DFT results

compound, symmetry, system, functional, remark, result, experiment
ordered NaTa0.5Nb0.5O3, R3, biaxially strained by -0.75% in the (0001) plane, AM05, doubtful, hole mass (harmonic mean over directions) 2.401 m_e, -
antifluorite dimagnesium germanide, -, pressure: 1 GPa, r2SCAN+rVV10, -, mean electron mass 0.24 electron masses, Mg2Ge (Fm-3m) at ambient pressure: electron mass = 0.18 m_e (density-of-states)
YScAlN3, C2/m, pressure: 6 GPa, PBE, -, lattice constant a 10.57 Å; lattice constant b 3.226 Å; lattice constant c 8.824 Å; density 4.916 g/cm³; mean distance to the nearest neighbour 2.097 Å; shortest distance from Y to its first shell of neighbours 2.298 Å, -
Co3Ni, Pm-3m, -, PBEsol, -, net moment 1.39 μB per atom, -
HfZrTi2S8, Cmm2, "+2% biaxial strain in the (001) plane, other dimensions held", MACE-MPA-0 (machine-learned potential), -, "energy relative to the unstrained cell 8.759 meV/atom; mean in-plane stress, positive in tension 3.126 GPa", -
titanium(IV) oxide, P3121, -, PBEsol, -, energy of formation -3.04 eV per atom, TiO2 (phase not stated): formation enthalpy = -3.261 eV/atom (298 K)
ordered Sc0.6In0.4N, I4/mmm, "-3% (001) biaxial strain, out-of-plane dimension fixed", PET-OMat-S (machine-learned potential), -, "energy relative to the unstrained cell 32.44 meV/atom; mean in-plane stress, positive in tension -15.60 GPa", -
hafnium(III) nitride, Fm-3m, keeping the TiN lattice, LDA, -, density of states at the Fermi level 0.241 states/eV per atom; mean Fermi velocity 13.13 10⁵ m/s, -
Ga5AlSb6, P3m1, -, PBEsol, -, volume 28.7 Å³ per atom, -
MoSiC2, P3m1, biaxially strained by +2.4% in the (10-10) plane, PET-OMat-S (machine-learned potential), -, volume 11.8 Å³ per atom, -
zincblende cadmium(II) telluride, F-43m, -, PBE+D3(BJ), -, bulk modulus 40 GPa, bulk modulus = 42 GPa (zincblende)
SbSe3, P4/mmm, +3.6% [001]/[100] shear strain, PBEsol+D3+SOC, -, density of states within about 0.2 eV of the Fermi level 0.558 states/eV per atom, -
ordered MoS1.5Se0.5, P-3m1, "P-3m1-ordered, unlike-pair fraction 5%", MACE-MPA-0+D3(BJ) (machine-learned potential), -, volume 18.4 Å³ per atom, -
wurtzite-derived magnesium germanium nitride, -, -, PBEsol, -, hole mass (harmonic mean over directions) 0.553 m_e, -
lead zirconium oxide, Amm2, +1.12% [001]/[010] shear strain, HSE06@PBE, -, calculated smallest direct gap 3.957 eV, -
CuAu-ordered Ga2PAs, P-4m2, -, GFN1-xTB (tight binding), -, volume 23.2 Å³ per atom, -
AgCu3O2, R-3m, -, MACE-MPA-0+D3(BJ) (machine-learned potential), -, elastic constant C44 1.15 GPa; Poisson's ratio (Hill average) 0.470; longitudinal speed of sound in a polycrystal 3.869 km/s; transverse speed of sound in a polycrystal 0.914 km/s; elastic Debye temperature 129.3 K, -
alpha-Zr, P63/mmc, -, PBEsol, without LO-TO splitting, top optical phonon 160 cm⁻¹, -
Fe4Ni, Fmmm, biaxially strained by +2% in the (001) plane, PBEsol, -, volume 11.1 Å³ per atom, -
TaVS5, I4mm, pressure: 4.5 GPa, PBE, -, volume 28.1 Å³ per atom, -
Zr3Sn, Fm-3m, -, r²SCAN, -, volume 22.1 Å³ per atom, Zr3Sn (Pm-3n): volume = 22.31 Å³/atom (diffraction)
Na5ClBr4, I4/mmm, -, r²SCAN, -, hole mass (harmonic mean over directions) 1.335 m_e, -
orthorhombic germanium(II) sulfide, Pnma, biaxially strained by +2% in the (100) plane, LDA, -, "energy relative to the unstrained cell 5.430 meV/atom; mean in-plane stress, positive in tension 2.169 GPa", -
SnGe6SeTe6, Cm, +4.5% uniaxial strain along [100], PBE, -, lattice constant a 8.034 Å; lattice constant b 4.218 Å; lattice constant c 24.34 Å; density 5.705 g/cm³; mean distance to the nearest neighbour 2.804 Å; shortest distance from Te to its first shell of neighbours 2.818 Å, -
Li4Mg, C2/m, "+3% (001) biaxial strain, out-of-plane dimension fixed", PBEsol, -, mean distance to the nearest neighbour 2.922 Å; shortest distance from Li to its first shell of neighbours 2.850 Å; longest distance from Li to its first shell of neighbours 3.815 Å, -
TiMoN, Cmmm, -, PBE, -, lattice constant a 6.944 Å; lattice constant b 7.154 Å; lattice constant c 2.983 Å; density 7.075 g/cm³; mean distance to the nearest neighbour 2.033 Å, -
Ga3Al3N5As, Cm, -1% biaxial strain in the (001) plane, PBE, -, volume 12.7 Å³ per atom, -
GaAl2SbAs2, I-4m2, -, SevenNet-l3i5 (machine-learned potential), -, elastic constant C44 32.75 GPa; Poisson's ratio (Hill average) 0.302; Vickers hardness (empirical estimate) 4.049 GPa; longitudinal speed of sound in a polycrystal 4.749 km/s; transverse speed of sound in a polycrystal 2.527 km/s; elastic Debye temperature 283.6 K, -
BiSc2F9, Cmmm, -, PBEsol, -, shear modulus (Hill average) 32.10 GPa; Young's modulus (Hill average) 85.41 GPa; Poisson's ratio (Hill average) 0.331; longitudinal speed of sound in a polycrystal 6.012 km/s; transverse speed of sound in a polycrystal 3.025 km/s, -
YSc3AlInN6, Pmm2, -, PBEsol, -, mean electron mass 0.35 electron masses, -
bcc indium metal, -, bcc starting configuration, PBEsol, -, density of states within about 0.2 eV of the Fermi level 0.454 states/eV per atom; mean Fermi velocity 15.36 10⁵ m/s; elastic constant C11 42.16 GPa; elastic constant C12 44.98 GPa; elastic constant C44 12.10 GPa, -
carbon, Fd-3m, -, PBE, -, calculated band gap 4.12 eV, "band gap = 5.45 eV (diamond, undoped)"